{"formula": "Pd3LaB", "sg": "Pm-3m", "xc": "r2SCAN", "formation energy from the elements [eV/atom]": -0.56}
{"formula": "AlAgSiSe4", "sg": "I-4", "xc": "r2SCAN", "formation energy from the elements [eV/atom]": -0.64}
{"formula": "Cu11Mg4Ba2", "sg": "P-3m1", "xc": "r2SCAN", "formation energy from the elements [eV/atom]": -0.08}
{"formula": "Bi2BaK4", "sg": "Pmm2", "xc": "r2SCAN", "formation energy from the elements [eV/atom]": -0.66}
{"formula": "Pr2BaS4", "sg": "P2/m", "xc": "r2SCAN", "formation energy from the elements [eV/atom]": -2.34}
{"formula": "HgCa3N", "sg": "Pm-3m", "xc": "r2SCAN", "formation energy from the elements [eV/atom]": -0.77}
{"formula": "Bi2CsClF6", "sg": "C2/m", "xc": "r2SCAN+rVV10", "formation energy from the elements [eV/atom]": -2.52}
{"formula": "InTe (indium monotelluride)", "sg": "Pm-3m", "xc": "r2SCAN+rVV10", "formation energy from the elements [eV/atom]": -0.12, "measured": "InTe (I4/mcm): formation enthalpy -17.2 kcal/mol (298 K)"}
{"formula": "CdCu2Zr", "sg": "Fm-3m", "xc": "r2SCAN", "formation energy from the elements [eV/atom]": -0.17}
{"formula": "Pt2TlSe3", "sg": "P-3m1", "xc": "r2SCAN+rVV10", "formation energy from the elements [eV/atom]": -0.50}
{"formula": "Li3TaS4", "sg": "C2", "xc": "r2SCAN", "formation energy from the elements [eV/atom]": -1.37}
{"formula": "CsSe", "sg": "P63/m", "xc": "r2SCAN", "formation energy from the elements [eV/atom]": -1.10}
{"formula": "Cs2KSc3Hf2S10", "sg": "C2/m", "xc": "r2SCAN+rVV10", "formation energy from the elements [eV/atom]": -2.01}
{"formula": "HgCd(SCN)4", "sg": "I222", "xc": "r2SCAN", "formation energy from the elements [eV/atom]": 0.19}
{"formula": "Cu2BaTe2", "sg": "I4/mmm", "xc": "r2SCAN", "formation energy from the elements [eV/atom]": -0.81}
{"formula": "HfSiS", "sg": "P4/nmm", "xc": "PBEsol", "formation energy from the elements [eV/atom]": -1.25}
{"formula": "AuCuI2", "sg": "C2/m", "xc": "r2SCAN+rVV10", "formation energy from the elements [eV/atom]": -0.06}
{"formula": "ScY3S2Cl4", "sg": "P3m1", "xc": "r2SCAN+rVV10", "formation energy from the elements [eV/atom]": -2.36}
{"formula": "V3H2", "sg": "C2/m", "xc": "r2SCAN", "formation energy from the elements [eV/atom]": -0.20}
{"formula": "ScCs3Ge3Cl12", "sg": "R3m", "xc": "r2SCAN+rVV10", "formation energy from the elements [eV/atom]": -1.76}
{"formula": "Mg3Rh2B10", "sg": "Cmmm", "xc": "r2SCAN", "formation energy from the elements [eV/atom]": -0.19}
{"formula": "NaIrH3", "sg": "Pm-3m", "xc": "PBEsol", "formation energy from the elements [eV/atom]": -0.20}
{"formula": "LiNH2", "sg": "I-4", "xc": "r2SCAN+D3", "formation energy from the elements [eV/atom]": -0.60, "measured": "formation enthalpy -179 kJ/mol, or -0.465 eV per atom (at 298 K, from a table of selected values)"}
{"formula": "VMnLi4O8", "sg": "F-43m", "xc": "r2SCAN", "formation energy from the elements [eV/atom]": -2.05}